First-principles data

SnTeO4F2 (P-421m) (no spin) was studied in r2SCAN+rVV10, where its volume equals 12.3 Å³ per atom.

trigonal BaBi₂O₆ (P-31m) was studied in r2SCAN+rVV10, where its volume equals 17.3 Å³ per atom.

Within DFT (r2SCAN), cubic Ag₄MoTeO₈ (F-43m) is found to have a volume of 14.5 Å³ per atom.

tetragonal Li₂Mg₃BeIn₂Te₈ (P-4) was studied in r2SCAN+rVV10, where its volume equals 31.4 Å³ per atom.

monoclinic Co₂Ge₃ (C2/c) was studied in DFT (r2SCAN), where its volume equals 14.7 Å³ per atom.

orthorhombic CuZn₂GaTe₄ (Pmn2₁) was studied in DFT (r2SCAN), where its volume equals 27.9 Å³ per atom.

AgNiVO4 (P4122) was studied in r2SCAN+rVV10, where its volume equals 11.2 Å³ per atom.

Within r2SCAN+U, monoclinic V₂O₅ (P2₁/c) is found to have a volume of 13.4 Å³ per atom. Measurements on V2O5 (Pmmn) find a volume of 12.91 Å³/atom (diffraction).